Relaxed structures from a DFT study of Ba on Mo's site in MoS2 (R3m)

They can include metastable forms and reference structures, such as a clean host or a free molecule. Learned potentials proposed many of the starting structures, and made any amorphous part.

A periodic cell (BaMo31S64, atomic moments summing to 1.7 μB), relaxed in r2SCAN+rVV10:
96
Lattice="-12.7017 0 0 -6.3508 -11 0 -6.3508 -3.6667 12.3898" pbc="T T T"
Mo -7.942 -8.089 0.045
Mo -4.763 -8.089 0.043
Mo -10.98 -2.828 0.043
Mo -1.72 -2.827 0.042
Mo -9.39 -0.073 0.041
Mo -3.312 -0.069 0.042
Ba -19.053 -10.992 1.133
S -12.703 -9.164 1.516
S -14.291 -6.413 1.516
S -11.113 -6.411 1.517
S -7.979 -6.255 1.525
S -4.722 -6.254 1.523
S -9.41 -3.775 1.524
S -3.29 -3.775 1.523
S -6.35 -3.661 1.503
S -7.781 -0.955 1.521
S -4.919 -0.955 1.522
S -15.897 -9.175 1.556
S -9.509 -9.174 1.558
S -12.702 -3.641 1.557
S -6.35 -8.401 1.855
S -10.453 -1.292 1.853
S -2.247 -1.292 1.852
S -19.053 -10.994 4.645
S -15.861 -10.986 4.669
S -12.702 -10.988 4.669
S -9.543 -10.987 4.669
S -17.451 -8.233 4.669
S -14.286 -8.241 4.673
S -11.119 -8.241 4.673
S -7.953 -8.233 4.669
S -15.873 -5.496 4.669
S -12.702 -5.498 4.673
S -9.532 -5.496 4.669
S -6.352 -5.494 4.659
S -14.292 -2.761 4.67
S -11.113 -2.761 4.669
S -7.94 -2.743 4.658
S -4.763 -2.743 4.659
Mo -22.23 -12.828 6.216
Mo -19.053 -12.833 6.209
Mo -15.876 -12.828 6.215
Mo -12.703 -12.827 6.216
Mo -17.46 -10.074 6.208
Mo -14.286 -10.076 6.229
Mo -11.118 -10.076 6.229
Mo -7.944 -10.074 6.208
Mo -19.053 -7.325 6.215
Mo -15.875 -7.324 6.229
Mo -12.702 -7.327 6.229
Mo -9.53 -7.324 6.228
Mo -17.466 -4.577 6.216
Mo -14.29 -4.581 6.229
Mo -11.114 -4.581 6.229
Mo -7.939 -4.577 6.216
S -19.053 -10.993 7.75
S -15.882 -10.996 7.772
S -12.702 -11.004 7.782
S -9.522 -10.996 7.772
S -17.469 -8.246 7.772
S -14.291 -8.244 7.781
S -11.113 -8.244 7.781
S -7.935 -8.246 7.772
S -15.886 -5.488 7.782
S -12.702 -5.492 7.781
S -9.518 -5.489 7.782
S -6.352 -5.491 7.772
S -14.29 -2.739 7.773
S -11.115 -2.739 7.773
S -7.937 -2.745 7.772
S -4.766 -2.745 7.772
S -12.701 -7.329 10.73
S -19.053 -12.79 10.79
S -20.608 -10.098 10.791
S -17.497 -10.098 10.792
S -14.295 -10.064 10.774
S -11.109 -10.063 10.773
S -15.867 -7.342 10.772
S -9.536 -7.341 10.773
S -14.273 -4.583 10.772
S -11.129 -4.582 10.772
S -22.288 -12.863 10.889
S -15.82 -12.86 10.89
S -19.052 -7.265 10.889
S -12.703 -12.783 11.057
S -17.427 -4.602 11.056
S -7.975 -4.6 11.055
Mo -15.885 -9.167 12.31
Mo -9.517 -9.168 12.31
Mo -12.702 -9.113 12.319
Mo -14.247 -6.437 12.318
Mo -11.156 -6.436 12.318
Mo -12.701 -3.651 12.308
Mo -20.648 -11.917 12.369
Mo -17.459 -11.916 12.37
Mo -19.053 -9.156 12.37

A periodic cell (BaMo31S64, charge -1, atomic moments summing to 0.9 μB), relaxed in r2SCAN+rVV10:
96
Lattice="-12.7017 0 0 -6.3508 -11 0 -6.3508 -3.6667 12.3898" pbc="T T T"
Mo -7.932 -8.092 0.034
Mo -4.742 -8.104 0.049
Mo -10.973 -2.81 0.025
Mo -1.738 -2.829 0.029
Mo -3.326 -0.068 0.036
Mo -9.391 -0.041 0.044
Ba -19.089 -11.024 0.957
S -12.693 -9.162 1.51
S -9.504 -9.173 1.547
S -14.288 -6.395 1.512
S -11.11 -6.401 1.52
S -7.966 -6.266 1.529
S -4.724 -6.263 1.525
S -9.416 -3.751 1.526
S -3.295 -3.772 1.524
S -6.354 -3.66 1.507
S -12.704 -3.616 1.54
S -4.926 -0.954 1.521
S -7.789 -0.947 1.518
S -15.862 -9.151 1.557
S -6.334 -8.47 1.839
S -2.246 -1.281 1.845
S -10.492 -1.239 1.838
S -19.053 -10.999 4.638
S -15.859 -10.992 4.667
S -12.701 -10.993 4.668
S -9.543 -10.993 4.668
S -17.45 -8.24 4.665
S -14.284 -8.246 4.67
S -11.117 -8.248 4.67
S -7.952 -8.241 4.666
S -15.871 -5.502 4.666
S -12.702 -5.503 4.668
S -9.532 -5.503 4.666
S -6.351 -5.501 4.654
S -14.292 -2.765 4.667
S -11.112 -2.764 4.666
S -7.94 -2.748 4.655
S -4.761 -2.748 4.655
Mo -22.231 -12.834 6.215
Mo -19.053 -12.835 6.206
Mo -15.875 -12.833 6.214
Mo -12.702 -12.834 6.214
Mo -17.462 -10.08 6.205
Mo -14.286 -10.08 6.227
Mo -11.118 -10.081 6.227
Mo -7.943 -10.08 6.207
Mo -19.053 -7.331 6.212
Mo -15.874 -7.33 6.225
Mo -12.701 -7.332 6.226
Mo -9.529 -7.33 6.225
Mo -17.466 -4.583 6.213
Mo -14.29 -4.586 6.226
Mo -11.114 -4.586 6.225
Mo -7.939 -4.582 6.213
S -19.052 -10.998 7.753
S -15.882 -11 7.772
S -12.702 -11.009 7.781
S -9.522 -11.001 7.773
S -17.469 -8.252 7.771
S -7.934 -8.252 7.771
S -14.29 -8.248 7.78
S -11.113 -8.249 7.781
S -15.886 -5.495 7.779
S -12.702 -5.498 7.78
S -9.519 -5.495 7.778
S -6.351 -5.497 7.77
S -7.937 -2.752 7.771
S -4.766 -2.752 7.772
S -14.289 -2.744 7.772
S -11.115 -2.744 7.771
S -12.706 -7.332 10.728
S -19.043 -12.786 10.791
S -20.606 -10.081 10.794
S -17.488 -10.085 10.797
S -14.295 -10.055 10.776
S -11.108 -10.071 10.781
S -15.855 -7.343 10.77
S -9.551 -7.347 10.767
S -14.278 -4.575 10.775
S -11.14 -4.584 10.767
S -15.817 -12.858 10.887
S -22.272 -12.848 10.884
S -19.054 -7.254 10.884
S -12.704 -12.765 11.028
S -17.407 -4.606 11.018
S -8.02 -4.622 10.994
Mo -15.876 -9.157 12.32
Mo -9.528 -9.159 12.311
Mo -12.7 -9.113 12.322
Mo -14.246 -6.431 12.318
Mo -11.164 -6.437 12.316
Mo -12.703 -3.657 12.306
Mo -20.637 -11.903 12.366
Mo -17.452 -11.906 12.369
Mo -19.047 -9.141 12.369

A periodic cell (BaMo31S64, charge -4), relaxed in r2SCAN+rVV10:
96
Lattice="-12.7017 0 0 -6.3508 -11 0 -6.3508 -3.6667 12.3898" pbc="T T T"
Mo -7.954 -8.095 0.013
Mo -4.746 -8.096 0.012
Mo -10.993 -2.832 0.014
Mo -1.707 -2.831 0.013
Mo -9.389 -0.052 0.013
Mo -3.311 -0.053 0.013
Ba -19.052 -10.993 0.286
S -15.894 -9.17 1.52
S -12.701 -9.164 1.532
S -9.509 -9.17 1.521
S -14.293 -6.407 1.532
S -11.11 -6.408 1.534
S -6.351 -3.659 1.544
S -12.701 -3.639 1.521
S -7.953 -6.306 1.551
S -4.75 -6.306 1.551
S -9.443 -3.725 1.551
S -3.259 -3.723 1.552
S -4.859 -0.95 1.552
S -7.842 -0.949 1.551
S -6.351 -8.668 1.776
S -10.687 -1.156 1.777
S -2.015 -1.156 1.778
S -19.053 -10.994 4.608
S -15.871 -10.991 4.634
S -12.703 -10.993 4.633
S -9.534 -10.992 4.635
S -17.461 -8.24 4.634
S -14.291 -8.243 4.63
S -11.115 -8.244 4.631
S -7.944 -8.24 4.634
S -15.877 -5.495 4.634
S -12.703 -5.493 4.63
S -9.528 -5.494 4.632
S -6.352 -5.495 4.633
S -14.292 -2.75 4.635
S -11.113 -2.75 4.635
S -7.94 -2.744 4.634
S -4.763 -2.743 4.633
Mo -19.053 -12.822 6.184
Mo -15.878 -12.827 6.189
Mo -12.701 -12.826 6.193
Mo -9.527 -12.827 6.189
Mo -17.47 -10.08 6.184
Mo -14.285 -10.075 6.191
Mo -11.119 -10.076 6.191
Mo -7.934 -10.08 6.184
Mo -15.875 -7.327 6.191
Mo -12.703 -7.327 6.186
Mo -9.53 -7.324 6.19
Mo -6.351 -7.327 6.189
Mo -14.289 -4.581 6.191
Mo -11.114 -4.583 6.191
Mo -7.94 -4.579 6.192
Mo -4.764 -4.578 6.192
S -19.053 -10.994 7.743
S -15.879 -10.993 7.745
S -12.702 -10.993 7.749
S -9.525 -10.993 7.745
S -17.467 -8.246 7.745
S -14.288 -8.242 7.747
S -11.117 -8.242 7.746
S -7.939 -8.246 7.745
S -15.877 -5.495 7.746
S -12.702 -5.497 7.747
S -9.527 -5.495 7.748
S -14.289 -2.742 7.746
S -11.115 -2.743 7.745
S -6.352 -5.494 7.752
S -7.939 -2.745 7.752
S -4.764 -2.744 7.753
S -19.053 -12.816 10.819
S -12.703 -12.57 10.786
S -20.631 -10.081 10.818
S -17.473 -10.081 10.82
S -14.296 -10.023 10.793
S -11.11 -10.024 10.792
S -15.834 -7.359 10.793
S -9.569 -7.357 10.792
S -12.702 -7.326 10.772
S -17.242 -4.706 10.785
S -8.162 -4.706 10.784
S -14.242 -4.598 10.792
S -11.161 -4.599 10.792
S -22.261 -12.846 10.878
S -15.844 -12.845 10.879
S -19.052 -7.288 10.879
Mo -20.646 -11.913 12.379
Mo -17.459 -11.913 12.379
Mo -19.052 -9.153 12.379
Mo -15.856 -9.148 12.356
Mo -12.702 -9.114 12.356
Mo -9.546 -9.148 12.355
Mo -14.25 -6.433 12.356
Mo -11.153 -6.433 12.356
Mo -12.701 -3.685 12.355

A periodic cell (BaMo31S64, charge -3, atomic moments summing to 0.7 μB), relaxed in r2SCAN+rVV10:
96
Lattice="-12.7017 0 0 -6.3508 -11 0 -6.3508 -3.6667 12.3898" pbc="T T T"
Mo -7.952 -8.088 0.018
Mo -4.751 -8.087 0.018
Mo -10.989 -2.832 0.017
Mo -1.712 -2.831 0.017
Mo -9.387 -0.059 0.017
Mo -3.314 -0.057 0.017
Ba -19.053 -10.987 0.439
S -15.893 -9.169 1.525
S -12.702 -9.162 1.529
S -9.511 -9.168 1.526
S -14.293 -6.408 1.529
S -11.111 -6.407 1.529
S -7.96 -6.288 1.544
S -4.741 -6.287 1.543
S -9.434 -3.736 1.543
S -6.351 -3.658 1.534
S -3.268 -3.736 1.543
S -12.702 -3.642 1.526
S -7.823 -0.951 1.542
S -4.878 -0.95 1.542
S -6.35 -8.604 1.778
S -10.634 -1.185 1.778
S -2.068 -1.186 1.778
S -19.053 -10.992 4.611
S -15.869 -10.99 4.63
S -12.702 -10.991 4.629
S -9.536 -10.99 4.63
S -17.46 -8.235 4.63
S -14.29 -8.242 4.624
S -11.114 -8.242 4.624
S -7.945 -8.235 4.63
S -15.877 -5.492 4.629
S -12.702 -5.492 4.624
S -9.527 -5.492 4.628
S -6.352 -5.492 4.629
S -14.293 -2.75 4.63
S -11.112 -2.75 4.63
S -7.939 -2.742 4.629
S -4.764 -2.742 4.629
Mo -19.053 -12.825 6.177
Mo -15.877 -12.825 6.184
Mo -12.702 -12.825 6.187
Mo -9.527 -12.825 6.184
Mo -17.465 -10.075 6.177
Mo -14.287 -10.073 6.186
Mo -11.118 -10.073 6.186
Mo -7.939 -10.075 6.177
Mo -15.875 -7.324 6.186
Mo -12.703 -7.325 6.179
Mo -9.53 -7.323 6.186
Mo -6.352 -7.325 6.184
Mo -14.29 -4.579 6.185
Mo -11.115 -4.579 6.186
Mo -7.939 -4.576 6.187
Mo -4.763 -4.576 6.187
S -19.053 -10.992 7.73
S -15.879 -10.991 7.74
S -12.703 -10.991 7.743
S -9.526 -10.991 7.74
S -17.466 -8.244 7.74
S -14.288 -8.24 7.738
S -11.117 -8.24 7.738
S -7.939 -8.244 7.74
S -15.877 -5.492 7.742
S -12.702 -5.495 7.738
S -9.528 -5.492 7.743
S -6.352 -5.491 7.746
S -14.289 -2.741 7.739
S -11.116 -2.741 7.74
S -7.939 -2.742 7.746
S -4.764 -2.742 7.746
S -19.053 -12.809 10.813
S -20.626 -10.084 10.813
S -17.478 -10.084 10.814
S -14.297 -10.025 10.787
S -11.107 -10.025 10.787
S -15.839 -7.356 10.787
S -9.564 -7.356 10.786
S -12.702 -7.325 10.76
S -17.277 -4.684 10.85
S -8.126 -4.684 10.848
S -14.243 -4.594 10.786
S -11.16 -4.593 10.786
S -22.266 -12.847 10.879
S -15.841 -12.846 10.879
S -12.702 -12.606 10.851
S -19.053 -7.286 10.878
Mo -15.862 -9.15 12.346
Mo -12.702 -9.109 12.347
Mo -9.541 -9.15 12.345
Mo -14.247 -6.433 12.346
Mo -11.155 -6.433 12.346
Mo -12.701 -3.676 12.345
Mo -20.646 -11.912 12.377
Mo -17.459 -11.912 12.377
Mo -19.053 -9.153 12.377

A periodic cell (BaMo15S32, charge -2, atomic moments summing to 1.6 μB), relaxed in r2SCAN+rVV10 with forces of up to 0.12 eV/Å left:
48
Lattice="6.3508 -3.6667 -6.1949 0 7.3333 -6.1949 6.3508 3.6667 6.1949" pbc="T T T"
Ba 6.349 3.63 -12.323
S 1.925 6.276 -7.868
S 10.772 6.278 -7.866
S 6.348 -1.477 -7.84
S 4.753 1.013 -7.778
S 7.943 1.015 -7.778
S 3.251 3.65 -7.787
S 6.348 3.687 -7.8
S 9.445 3.652 -7.787
Mo 4.751 -0.749 -6.204
Mo 7.947 -0.75 -6.205
Mo 3.191 1.875 -6.211
Mo 6.349 1.903 -6.21
Mo 9.508 1.876 -6.212
Mo 1.754 4.545 -6.207
Mo 10.944 4.545 -6.205
Mo 4.813 4.591 -6.213
Mo 7.885 4.592 -6.212
Mo 3.331 7.309 -6.207
Mo 9.365 7.309 -6.205
S 4.749 1.027 -4.633
S 7.949 1.026 -4.635
S 3.262 3.641 -4.628
S 9.436 3.64 -4.628
S 6.349 3.691 -4.631
S 4.858 6.421 -4.636
S 7.837 6.42 -4.634
S 6.35 -1.427 -4.536
S 1.983 6.246 -4.507
S 10.715 6.246 -4.505
S 4.844 -0.91 -1.589
S 7.854 -0.91 -1.588
S 6.349 1.879 -1.563
S 4.772 4.63 -1.562
S 7.925 4.63 -1.561
S 3.152 1.857 -1.537
S 9.545 1.856 -1.535
S 6.347 7.452 -1.525
Mo 6.349 0.016 -0.02
Mo 4.757 2.789 -0.012
Mo 7.941 2.79 -0.012
Mo 6.349 5.568 -0.011
S 3.148 1.851 1.502
S 6.349 1.877 1.538
S 9.548 1.852 1.503
S 4.771 4.63 1.539
S 7.926 4.63 1.54
S 6.349 7.458 1.494

A periodic cell (BaMo15S32, charge -1, atomic moments summing to 0.9 μB), relaxed in r2SCAN+rVV10 with forces of up to 0.12 eV/Å left:
48
Lattice="6.3508 -3.6667 -6.1949 0 7.3333 -6.1949 6.3508 3.6667 6.1949" pbc="T T T"
S 6.367 -1.378 -7.888
S 2.072 6.199 -7.911
S 10.673 6.202 -7.911
S 4.764 1.038 -7.76
S 7.973 1.039 -7.763
S 3.293 3.615 -7.765
S 9.448 3.617 -7.767
S 6.37 3.674 -7.76
S 4.91 6.395 -7.759
S 7.834 6.396 -7.76
Mo 4.779 -0.756 -6.221
Mo 7.959 -0.755 -6.224
Mo 3.21 1.86 -6.177
Mo 6.371 1.889 -6.178
Mo 9.532 1.86 -6.18
Mo 1.778 4.52 -6.202
Mo 10.965 4.522 -6.203
Mo 4.835 4.574 -6.176
Mo 7.909 4.574 -6.177
Mo 3.364 7.278 -6.22
Mo 6.373 7.338 -6.172
Mo 9.381 7.279 -6.22
S 6.371 -1.542 -4.642
S 4.772 0.99 -4.612
S 7.97 0.99 -4.615
S 3.269 3.633 -4.596
S 9.473 3.633 -4.598
S 6.372 3.673 -4.592
S 1.907 6.283 -4.595
S 10.84 6.283 -4.598
S 4.86 6.411 -4.608
S 7.884 6.411 -4.607
S 3.183 1.838 -1.543
S 9.555 1.838 -1.541
S 6.369 1.858 -1.534
S 4.791 4.616 -1.538
S 7.949 4.616 -1.536
S 6.371 7.433 -1.523
Mo 4.774 2.771 0.003
Mo 7.965 2.77 0.004
Mo 6.37 5.55 0.008
S 3.15 1.823 1.492
S 9.587 1.824 1.494
S 6.37 7.441 1.503
S 6.369 1.871 1.565
S 4.796 4.607 1.563
S 7.943 4.606 1.564
Ba 6.374 3.6 5.911

A periodic cell (BaMo15S32, charge +2), relaxed in HSE06:
48
Lattice="6.3508 -3.6667 -6.1949 0 7.3333 -6.1949 6.3508 3.6667 6.1949" pbc="T T T"
Ba 6.348 3.657 -11.088
S 6.352 3.669 -7.853
S 6.352 -1.801 -7.5
S 1.613 6.407 -7.493
S 11.092 6.408 -7.495
Mo 6.352 1.876 -6.298
Mo 4.809 4.57 -6.288
Mo 7.896 4.57 -6.289
Mo 4.762 -0.751 -6.173
Mo 7.943 -0.752 -6.173
Mo 1.732 4.501 -6.157
Mo 10.973 4.501 -6.159
Mo 3.335 7.242 -6.179
Mo 9.369 7.242 -6.18
S 4.725 1.08 -4.718
S 7.98 1.08 -4.719
S 3.303 3.548 -4.713
S 9.403 3.548 -4.714
S 6.353 3.665 -4.738
S 4.935 6.378 -4.695
S 7.77 6.379 -4.695
S 6.351 -1.036 -4.385
S 2.306 6.013 -4.37
S 10.4 6.015 -4.374
S 4.78 -0.913 -1.629
S 7.923 -0.913 -1.629
S 6.352 1.871 -1.628
S 1.597 4.594 -1.622
S 4.8 4.564 -1.618
S 7.903 4.565 -1.617
S 11.106 4.595 -1.622
S 3.173 7.335 -1.612
S 9.53 7.334 -1.611
S 3.105 1.79 -1.503
S 9.598 1.791 -1.503
S 6.352 7.418 -1.494
Mo 6.352 0.024 -0.111
Mo 4.763 2.746 -0.058
Mo 7.941 2.746 -0.057
Mo 3.196 5.492 -0.106
Mo 6.352 5.509 -0.055
Mo 9.508 5.491 -0.104
S 3.163 1.819 1.517
S 6.352 1.836 1.466
S 9.542 1.819 1.517
S 4.771 4.577 1.469
S 7.932 4.576 1.47
S 6.351 7.35 1.534

A periodic cell (BaMo15S32, charge +1, net moment 1 μB), relaxed in HSE06:
48
Lattice="6.3508 -3.6667 -6.1949 0 7.3333 -6.1949 6.3508 3.6667 6.1949" pbc="T T T"
Ba 6.356 3.613 -11.203
S 6.354 3.659 -7.886
S 6.352 -1.82 -7.492
S 1.644 6.384 -7.537
S 11.065 6.387 -7.534
Mo 6.352 1.869 -6.314
Mo 4.813 4.566 -6.318
Mo 7.894 4.567 -6.317
Mo 4.754 -0.769 -6.173
Mo 7.948 -0.769 -6.176
Mo 1.76 4.51 -6.2
Mo 10.946 4.512 -6.201
Mo 3.347 7.269 -6.174
Mo 9.359 7.272 -6.17
S 6.353 3.663 -4.764
S 4.732 1.073 -4.727
S 7.972 1.072 -4.728
S 3.311 3.555 -4.734
S 9.396 3.556 -4.734
S 4.947 6.371 -4.722
S 7.759 6.372 -4.721
S 6.351 -1.096 -4.407
S 2.316 6.025 -4.396
S 10.394 6.029 -4.397
S 4.772 -0.907 -1.643
S 7.935 -0.906 -1.642
S 6.351 1.879 -1.63
S 1.596 4.578 -1.632
S 4.799 4.58 -1.627
S 7.904 4.581 -1.626
S 11.107 4.577 -1.631
S 3.157 7.322 -1.644
S 9.548 7.32 -1.644
S 3.12 1.795 -1.514
S 9.581 1.797 -1.512
S 6.352 7.432 -1.518
Mo 6.353 0.012 -0.13
Mo 4.761 2.763 -0.065
Mo 7.942 2.763 -0.064
Mo 3.187 5.496 -0.118
Mo 6.351 5.526 -0.071
Mo 9.518 5.495 -0.118
S 6.351 1.836 1.444
S 3.19 1.83 1.514
S 9.511 1.834 1.516
S 4.772 4.599 1.455
S 7.931 4.6 1.456
S 6.353 7.401 1.492

A periodic cell (BaMo15S32, net moment 2 μB), relaxed in HSE06:
48
Lattice="6.3508 -3.6667 -6.1949 0 7.3333 -6.1949 6.3508 3.6667 6.1949" pbc="T T T"
Ba 6.353 3.655 -11.293
S 6.353 3.667 -7.893
S 6.352 -1.759 -7.518
S 1.629 6.394 -7.532
S 11.075 6.394 -7.532
Mo 6.353 1.882 -6.317
Mo 4.807 4.566 -6.317
Mo 7.899 4.567 -6.317
Mo 4.759 -0.744 -6.174
Mo 7.947 -0.745 -6.174
Mo 1.723 4.489 -6.173
Mo 10.982 4.488 -6.173
Mo 9.378 7.249 -6.183
Mo 3.326 7.25 -6.183
S 6.353 3.671 -4.766
S 4.729 1.093 -4.728
S 7.976 1.092 -4.729
S 3.308 3.558 -4.725
S 9.397 3.557 -4.725
S 4.933 6.368 -4.725
S 7.772 6.368 -4.724
S 6.352 -1.062 -4.394
S 2.267 6.033 -4.402
S 10.439 6.034 -4.403
S 4.77 -0.911 -1.639
S 7.934 -0.911 -1.639
S 6.352 1.867 -1.627
S 1.596 4.593 -1.637
S 4.795 4.565 -1.621
S 7.909 4.565 -1.621
S 11.108 4.594 -1.637
S 3.178 7.331 -1.636
S 9.526 7.33 -1.635
S 3.11 1.798 -1.508
S 9.594 1.797 -1.507
S 6.352 7.402 -1.508
Mo 6.353 0.009 -0.125
Mo 4.763 2.747 -0.062
Mo 7.942 2.747 -0.061
Mo 3.183 5.5 -0.12
Mo 6.353 5.502 -0.06
Mo 9.522 5.499 -0.119
S 3.174 1.826 1.505
S 6.352 1.826 1.452
S 9.532 1.826 1.505
S 4.761 4.583 1.455
S 7.943 4.583 1.456
S 6.353 7.336 1.511

A periodic cell (BaMo15S32, charge -1, net moment 1 μB), relaxed in HSE06 with forces of up to 0.15 eV/Å left:
48
Lattice="6.3508 -3.6667 -6.1949 0 7.3333 -6.1949 6.3508 3.6667 6.1949" pbc="T T T"
Ba 6.346 3.612 -11.419
S 6.352 3.656 -7.898
S 1.65 6.381 -7.556
S 11.045 6.375 -7.564
S 6.349 -1.773 -7.534
Mo 6.355 1.875 -6.311
Mo 4.811 4.561 -6.318
Mo 7.893 4.56 -6.318
Mo 4.759 -0.762 -6.168
Mo 7.953 -0.77 -6.161
Mo 1.75 4.498 -6.185
Mo 10.954 4.497 -6.183
Mo 3.333 7.276 -6.167
Mo 9.361 7.267 -6.171
S 6.352 3.667 -4.765
S 4.743 1.077 -4.719
S 7.967 1.076 -4.719
S 3.316 3.568 -4.718
S 9.387 3.562 -4.721
S 4.935 6.364 -4.729
S 7.765 6.362 -4.725
S 6.354 -1.132 -4.401
S 2.265 6.058 -4.396
S 10.435 6.053 -4.401
S 4.765 -0.908 -1.632
S 7.934 -0.911 -1.637
S 6.354 1.871 -1.616
S 1.595 4.576 -1.624
S 4.796 4.582 -1.61
S 7.913 4.582 -1.608
S 11.112 4.583 -1.625
S 3.161 7.32 -1.638
S 9.543 7.321 -1.639
S 3.126 1.806 -1.503
S 9.583 1.803 -1.502
S 6.35 7.419 -1.503
Mo 6.353 0 -0.124
Mo 4.767 2.759 -0.053
Mo 7.943 2.758 -0.052
Mo 3.175 5.5 -0.109
Mo 6.355 5.52 -0.052
Mo 9.534 5.502 -0.107
S 3.198 1.839 1.515
S 6.355 1.824 1.454
S 9.519 1.834 1.509
S 4.764 4.6 1.464
S 7.945 4.599 1.464
S 6.349 7.382 1.497

A periodic cell (BaMo15S32, charge -2), relaxed in HSE06 with forces of up to 0.12 eV/Å left:
48
Lattice="6.3508 -3.6667 -6.1949 0 7.3333 -6.1949 6.3508 3.6667 6.1949" pbc="T T T"
Ba 6.356 3.596 -11.566
S 6.355 3.654 -7.889
S 6.354 -1.755 -7.566
S 1.683 6.366 -7.599
S 11.027 6.367 -7.599
Mo 6.354 1.87 -6.303
Mo 4.817 4.559 -6.308
Mo 7.893 4.56 -6.308
Mo 4.747 -0.775 -6.168
Mo 7.96 -0.775 -6.168
Mo 1.763 4.504 -6.189
Mo 10.946 4.504 -6.19
Mo 3.345 7.289 -6.162
Mo 9.365 7.29 -6.162
S 6.355 3.662 -4.754
S 4.749 1.061 -4.711
S 7.96 1.061 -4.712
S 3.318 3.573 -4.712
S 9.392 3.573 -4.712
S 4.93 6.361 -4.718
S 7.78 6.363 -4.717
S 6.354 -1.182 -4.415
S 2.243 6.072 -4.39
S 10.47 6.075 -4.392
S 4.774 -0.912 -1.625
S 7.935 -0.912 -1.625
S 6.353 1.865 -1.598
S 1.596 4.581 -1.619
S 4.793 4.589 -1.598
S 7.915 4.59 -1.598
S 11.112 4.58 -1.619
S 3.151 7.319 -1.635
S 9.557 7.318 -1.634
S 3.138 1.812 -1.502
S 9.569 1.813 -1.502
S 6.354 7.425 -1.499
Mo 6.355 -0.013 -0.109
Mo 3.167 5.506 -0.099
Mo 9.542 5.505 -0.098
Mo 4.766 2.764 -0.044
Mo 7.941 2.764 -0.044
Mo 6.354 5.528 -0.046
S 3.193 1.847 1.512
S 6.354 1.824 1.462
S 9.513 1.848 1.511
S 4.763 4.608 1.469
S 7.945 4.608 1.47
S 6.354 7.401 1.487

A periodic cell (BaMo15S32, charge -3, net moment 1 μB), relaxed in HSE06 with forces of up to 0.17 eV/Å left:
48
Lattice="6.3508 -3.6667 -6.1949 0 7.3333 -6.1949 6.3508 3.6667 6.1949" pbc="T T T"
Ba 6.345 3.65 -11.95
S 6.345 3.661 -7.846
S 6.344 -1.601 -7.711
S 1.775 6.304 -7.715
S 10.916 6.305 -7.715
Mo 6.345 1.88 -6.269
Mo 4.802 4.555 -6.269
Mo 7.888 4.556 -6.269
Mo 4.739 -0.755 -6.19
Mo 7.951 -0.756 -6.19
Mo 1.703 4.474 -6.193
Mo 10.987 4.475 -6.193
Mo 3.323 7.264 -6.189
Mo 9.367 7.264 -6.19
S 4.739 1.05 -4.69
S 7.951 1.05 -4.69
S 3.273 3.586 -4.69
S 9.417 3.586 -4.69
S 6.345 3.664 -4.713
S 4.885 6.363 -4.694
S 7.806 6.364 -4.694
S 6.345 -1.246 -4.464
S 2.091 6.124 -4.467
S 10.6 6.126 -4.469
S 4.799 -0.935 -1.602
S 7.891 -0.935 -1.603
S 6.344 1.843 -1.577
S 1.587 4.625 -1.608
S 4.769 4.573 -1.579
S 7.919 4.573 -1.579
S 11.101 4.625 -1.608
S 3.136 7.307 -1.608
S 9.552 7.306 -1.607
S 3.129 1.806 -1.506
S 9.559 1.806 -1.506
S 6.344 7.37 -1.512
Mo 6.345 -0.021 -0.069
Mo 3.151 5.508 -0.071
Mo 9.538 5.507 -0.07
Mo 4.754 2.743 -0.034
Mo 7.935 2.743 -0.034
Mo 6.344 5.499 -0.034
S 3.157 1.822 1.488
S 6.344 1.823 1.487
S 9.531 1.822 1.487
S 4.749 4.583 1.485
S 7.939 4.583 1.485
S 6.344 7.339 1.486

A periodic cell (BaMo15S32, charge -4), relaxed in HSE06 with forces of up to 0.18 eV/Å left:
48
Lattice="6.3508 -3.6667 -6.1949 0 7.3333 -6.1949 6.3508 3.6667 6.1949" pbc="T T T"
Ba 6.346 3.667 -12.05
S 6.344 -1.595 -7.765
S 6.345 3.66 -7.832
S 1.792 6.298 -7.754
S 10.9 6.3 -7.754
Mo 6.345 1.875 -6.259
Mo 4.801 4.555 -6.257
Mo 7.889 4.556 -6.256
Mo 4.727 -0.769 -6.193
Mo 7.961 -0.769 -6.193
Mo 1.701 4.478 -6.197
Mo 10.989 4.479 -6.197
Mo 3.319 7.279 -6.188
Mo 9.371 7.279 -6.189
S 4.745 1.029 -4.685
S 7.945 1.03 -4.685
S 3.263 3.594 -4.685
S 9.427 3.594 -4.685
S 6.345 3.66 -4.701
S 4.868 6.367 -4.685
S 7.822 6.367 -4.684
S 2.055 6.142 -4.457
S 10.637 6.143 -4.458
S 6.345 -1.286 -4.45
S 4.798 -0.937 -1.593
S 7.892 -0.938 -1.593
S 6.344 1.835 -1.569
S 1.583 4.62 -1.601
S 4.765 4.575 -1.574
S 7.923 4.576 -1.574
S 11.105 4.62 -1.6
S 3.13 7.308 -1.601
S 9.559 7.306 -1.6
S 3.136 1.809 -1.507
S 9.552 1.809 -1.507
S 6.344 7.371 -1.513
Mo 6.345 -0.028 -0.056
Mo 3.147 5.509 -0.063
Mo 9.542 5.508 -0.063
Mo 4.755 2.744 -0.03
Mo 7.933 2.745 -0.03
Mo 6.344 5.502 -0.032
S 3.158 1.824 1.485
S 6.344 1.823 1.496
S 9.531 1.825 1.484
S 4.749 4.585 1.489
S 7.939 4.585 1.489
S 6.345 7.347 1.478
